Simulation summary

## SbInNi2O6 (space group No. 146)
PBE+D2 results
highest spin moment of any atom: 1.413 μ_B
experiment: ordered moment = 1.89 μB (trigonal corundum-related Ni3TeO6 type, for Ni, 1.7 K, neutron powder diffraction)

## V2NiRb4O6 (space group No. 12)
PBE+U results
highest spin moment of any atom: 1.760 μ_B

## NiMg3O4 (space group No. 221)
DFT (PBEsol) results
remark: not the ground state; doubtful
highest spin moment of any atom: 0.373 μ_B

## Ba2Mn3O5 (space group C2/m)
DFT (r2SCAN) results
highest spin moment of any atom: 4.390 μ_B

## TaCrO4 (space group No. 65)
hybrid DFT (HSE06) results
highest spin moment of any atom: 2.877 μ_B

## NiFeSiO4 (space group No. 62)
PBE+U results
highest spin moment of any atom: 3.750 μ_B

## AuGdBaSe3 (space group No. 63)
PBE+U results
highest spin moment of any atom: 6.870 μ_B

## Nb2EuK2O7 (space group No. 139)
PBE+U results
highest spin moment of any atom: 6.650 μ_B

## CrZnCsF6 (space group No. 74)
PBE+U results
highest spin moment of any atom: 2.910 μ_B

## tetragonal VLaO4 (space group No. 141)
DFT (r2SCAN) results
highest spin moment of any atom: 0.000 μ_B

## VCsBr3 (space group No. 194)
DFT (PBEsol) results
highest spin moment of any atom: 2.482 μ_B
experiment: ordered moment = 1.8 μB (CsNiCl3 type, for V, extrapolated to 0 K, neutron diffraction)

## VGaAg2Te4 (space group No. 82), ε_[001] = +3%, uniaxial
DFT (LDA) results
highest spin moment of any atom: 1.793 μ_B
strain energy per atom: 2.006 meV per atom
uniaxial normal stress (compression negative): 0.782 GPa

## Cr2CaSrO5 (space group No. 47)
HSEsol results
remark: not the ground state
highest spin moment of any atom: 2.726 μ_B

## NiMnP2S6 (space group No. 5), +1.2% isotropic strain within the (001) plane
vdW-DF-C09 results
highest spin moment of any atom: 4.251 μ_B

## Li3V8ZnO16 (space group P-4m2)
DFT (r2SCAN) results
highest spin moment of any atom: 1.500 μ_B

## PtVS2Se2, sheet, at the lattice parameters of SnPtS2Se2
DFT (PBEsol) results
highest spin moment of any atom: 1.133 μ_B